First-principles data

## alpha′-Ag3In (space group Pm-3m)
r²SCAN-L results
DOS within ~0.4 eV of E_F: 0.318 states/eV per atom

## Pd3Si2 (space group No. 166)
r²SCAN+SOC results
DOS within ~0.2 eV of E_F: 0.426 states/eV per atom

## Ni2W (space group No. 71), -1% biaxial strain in the (001) plane
r²SCAN results
cell volume per atom: 12.0 Å³/atom

## ZrCd2N2 (space group No. 164)
HSE results
remark: without LO-TO splitting
ω_max(Γ): 598 cm^-1

## Sn2Pb3Si3 (space group Cmm2)
PET-MAD-S 1.6 (machine-learned potential) results
bulk modulus K: 47 GPa

## InCd2NaSe2S2 (space group No. 42)
GGA-PBEsol results
remark: doubtful
average high-frequency dielectric constant: 6.041
static refractive index n(0) averaged over directions: 2.458

## Al6P3As2Sb (space group No. 25)
GGA-PBEsol results
formation enthalpy: -0.42 eV atom⁻¹

## Sr2CaRuS6 (space group I4/m)
HSE results
formation enthalpy: -1.34 eV atom⁻¹

## Ge2S3Te (space group No. 31), on the lattice of Sn2S3Te
OFR2 results
DOS within ~0.4 eV of E_F: 0.400 states/eV per atom

## B2 GaCo (space group No. 221), +2% uniaxial strain along [001], other dimensions held
PET-OMAD-S (machine-learned potential) results
min. optical phonon freq. at Γ (imag. as negative): 225.7 cm^-1

## CuAuPt4 (space group No. 123)
EAM (force field) results
min. optical phonon freq. at Γ (imag. as negative): 44.85 cm^-1

## ZnPdY2O6 (space group No. 148)
r²SCAN+rVV10 results
formation enthalpy: -2.45 eV atom⁻¹

## layered antiperovskite Na4OI2
PET-OMAD-S (machine-learned potential) results
cell volume per atom: 24.4 Å³/atom
measured: volume 24.67 Å³/atom (diffraction)

## GaPtZrLi (space group No. 216)
GGA-PBEsol results
elastic stiffness coefficient c44: 103.6 GPa
VRH Poisson's ratio: 0.290
longitudinal wave velocity of the polycrystalline aggregate: 4.924 km/s
transverse elastic wave velocity in the polycrystal: 2.679 km/s
elastic Debye temperature θ_D: 357.5 K

## MgSc3O (space group No. 221)
SevenNet-l3i5 (machine-learned potential) results
cell volume per atom: 18.0 Å³/atom

## In4As2NP (space group No. 8), at 1 GPa
r²SCAN results
min. optical phonon freq. at Γ (imag. as negative): 34.91 cm^-1